At the r2SCAN meta-GGA level, HfNb3Ta2C6 (P3m1) (constrained to the Ta2Nb3VC6 lattice) shows a resistivity from phonons at 300 K (in the basal plane) of 21.92 μΩ cm, a resistivity from phonons at 300 K (along c) of 25.13 μΩ cm, an electron-phonon coupling constant λ of 0.730 and an electrons' mean free path at 300 K of 4.476 nm.
According to r2SCAN meta-GGA, Pd2LaSb (R-3m) has a resistivity from phonons at 300 K (in the basal plane) of 22.43 μΩ cm, a resistivity from phonons at 300 K (along c) of 57.96 μΩ cm, an electron-phonon coupling constant λ of 0.464 and an electrons' mean free path at 300 K of 6.567 nm.
According to r2SCAN meta-GGA, fcc iridium ((111) in-plane biaxial strain of -0.8%) has a resistivity from phonons at 300 K (in the basal plane) of 4.427 μΩ cm, a resistivity from phonons at 300 K (along c) of 4.413 μΩ cm, an electron-phonon coupling constant λ of 0.415 and an electrons' mean free path at 300 K of 9.001 nm. Experimentally, unstrained Ir (Fm-3m) has an electron–phonon coupling constant of 0.34 (by McMillan's formula, inverted McMillan formula from Tc and the Debye temperature). Experimentally, unstrained Ir (fcc, Fm-3m) has a resistivity of 4.9 μΩ cm (298 K) and a resistivity of 5.3 μΩ cm (273 K).
At the DFT (PBEsol) level, VB (vanadium monoboride) (I4_1/amd) shows a resistivity from phonons at 300 K (in the basal plane) of 12.54 μΩ cm, a resistivity from phonons at 300 K (along c) of 11.78 μΩ cm, an electron-phonon coupling constant λ of 0.205 and an electrons' mean free path at 300 K of 11.74 nm. Experimentally, VB (Cmcm) has a resistivity of 35 μΩ cm (approximate). Experimentally, VB (CrB type, Cmcm) has a resistivity of 35 μΩ cm.
At the r2SCAN meta-GGA level, WCu2 (P6/mmm) (on the lattice of TiCu2) (remark: doubtful) shows a resistivity from phonons at 300 K (in the basal plane) of 41.30 μΩ cm, a resistivity from phonons at 300 K (along c) of 21.14 μΩ cm, an electron-phonon coupling constant λ of 0.593 and an electrons' mean free path at 300 K of 3.464 nm.
According to r2SCAN meta-GGA, PtAg (P-3m1) (on the lattice of AuAg) has a resistivity from phonons at 300 K (in the basal plane) of 14.58 μΩ cm, a resistivity from phonons at 300 K (along c) of 17.00 μΩ cm, an electron-phonon coupling constant λ of 0.531 and an electrons' mean free path at 300 K of 7.905 nm.
At the DFT (PBEsol) level, Mg3Sc (P6_3/mmc) shows a resistivity from phonons at 300 K (in the basal plane) of 22.29 μΩ cm, a resistivity from phonons at 300 K (along c) of 23.92 μΩ cm, an electron-phonon coupling constant λ of 0.321 and an electrons' mean free path at 300 K of 6.035 nm.
According to DFT (PBEsol), Al2TiSi (I-4m2) (constrained to the ZrAl2Si lattice) (remark: doubtful) has a resistivity from phonons at 300 K (in the basal plane) of 46.87 μΩ cm, a resistivity from phonons at 300 K (along c) of 110.5 μΩ cm, an electron-phonon coupling constant λ of 0.261 and an electrons' mean free path at 300 K of 8.035 nm.